Calculated properties

When Mo$_2$S$_6$W (Cm, No. 8) (-0.75% uniaxial deformation along [010]) is calculated with PBE+D3(BJ), the atomic volume is 17.2 Å^3/atom.
We ran PBEsol+D3(BJ) on β-SbO2 (C2/c) and found that its atomic volume is 12.5 Å^3/atom. Measurements on it find a volume of 12.66 Å³/atom (diffraction).
When AuCo$_2$Mn (Pmm2, No. 25) is calculated with DFT-PBE, the atomic volume is 13.5 Å^3/atom.
When HfS$_2$Se$_2$Zr (P$\bar{3}$m1, No. 164) (+3% uniaxial deformation along [1$\bar{1}$00]) is calculated with r2SCAN+rVV10, the atomic volume is 24.4 Å^3/atom.
We ran rev-vdW-DF2 on SnPb3O4 (I4mm) (-1.2% biaxial strain in the (001) plane) and found that its atomic volume is 19.7 Å^3/atom.
When BiPb (C2/m, No. 12) ((001) biaxial strain, ε = -1.6%) is calculated with PET-OMAD-S (machine-learned potential) (remark: doubtful: it relaxed to a cell whose proportions differ from the given one's by over 8%), the atomic volume is 32.5 Å^3/atom.
When AlSn (P6$_3$/mmc, No. 194) is calculated with MACE-MPA-0 (machine-learned potential), the atomic volume is 29.0 Å^3/atom.
When TiO2 (Fd-3m) (-1.5% biaxial strain in the (110) plane) is calculated with GFN1-xTB (tight binding), the atomic volume is 20.9 Å^3/atom. Experiment gives unstrained TiO2 (P42/mnm) a volume of 10.38 Å³/atom (diffraction).
When O$_2$Sn (R32, No. 155) is calculated with PBEsol+D3(BJ), the atomic volume is 25.4 Å^3/atom. Measurements on O2Sn (P42/mnm) find a volume of 11.91 Å³/atom (diffraction).
We ran DFT (r2SCAN) on LuN$_3$Sc$_2$ (Immm, No. 71) (+0.8% uniaxial deformation along [001]) and found that its atomic volume is 12.2 Å^3/atom.
We ran MACE-MPA-0+D3(BJ) (machine-learned potential) on AlPS$_4$ (I222, No. 23) ((001) biaxial strain, ε = +0.8%) (remark: doubtful: it relaxed to a cell whose proportions differ from the given one's by over 8%) and found that its atomic volume is 24.3 Å^3/atom. Experimentally, unstrained AlPS4 (P222) has a volume of 23.99 Å³/atom (diffraction).
We ran SevenNet-l3i5 (machine-learned potential) on tetragonal CaO$_3$Ti perovskite ((001) biaxial strain, ε = +2.4%) and found that its atomic volume is 11.9 Å^3/atom. Experimentally, unstrained CaO3Ti (I4/mcm) has a volume of 11.76 Å³/atom (298 K, diffraction).
We ran PBE+D3(BJ) on wurtzite AlN and found that its atomic volume is 10.5 Å^3/atom. When it is measured, the volume is 10.43 Å³/atom (diffraction).
When monoclinic Li$_2$O$_4$S (-3% uniaxial deformation along [010]) is calculated with DFT-PBE, the atomic volume is 12.0 Å^3/atom. In experiments on unstrained Li2O4S (P21/c), the volume is 11.70 Å³/atom (diffraction).
When hexagonal O$_3$W (P6/mmm, No. 191) is calculated with DFT-PBE, the atomic volume is 15.3 Å^3/atom. When it is measured, the volume is 14.99 Å³/atom (diffraction).
When AgNi (R$\bar{3}$m, No. 166) is calculated with vdW-DF2, the atomic volume is 16.0 Å^3/atom.